DFT results

Task: estimate the MEAM (force field) result for VPd3 (Pm-3m) (-0.5% biaxial strain in the (001) plane).
Answer: mean atomic volume 14.4 Å³ per atom
As measured, unstrained VPd3 (I4/mmm) has a volume of 14.34 Å³/atom (diffraction).

Q: What does r2SCAN+D3(BJ) give for CH3F2NOS (P-1, no. 2) (at 1 GPa)?
A: The min. optical phonon freq. at Γ (imag. as negative) is 40.98 cm^-1.

Task: estimate the r2SCAN result for Na2RbP (Pmmn, no. 59).
Answer: effective mass of electrons 0.15 m₀

Q: What does HSE06 give for InMnSi (Pnma, no. 62)?
A: The calculated lowest direct bandgap is 1.367 eV.

Task: estimate the rVV10 result for urea phase IV (CH4N2O) (at 1 GPa).
Answer: min. optical phonon freq. at Γ (imag. as negative) 96.45 cm^-1

Task: estimate the PBEsol result for NiMnGe (P63/mmc, no. 194).
Answer: formation enthalpy -0.27 eV per atom

Task: estimate the SevenNet-0 (machine-learned potential) result for Ni2CrZn5O8 (P4/mmm, no. 123).
Answer: arithmetic mean of the Voigt and Reuss shear moduli 43.80 GPa, VRH Young's modulus 120.7 GPa, second-order elastic constant C11 247.0 GPa, second-order elastic constant C12 174.0 GPa, second-order elastic constant C13 131.2 GPa and second-order elastic constant C33 170.0 GPa

Task: estimate the HSE06 result for In2MnZnF6 (Fm-3m) (-2% uniaxial strain along [110]).
Answer: calculated band gap 3.64 eV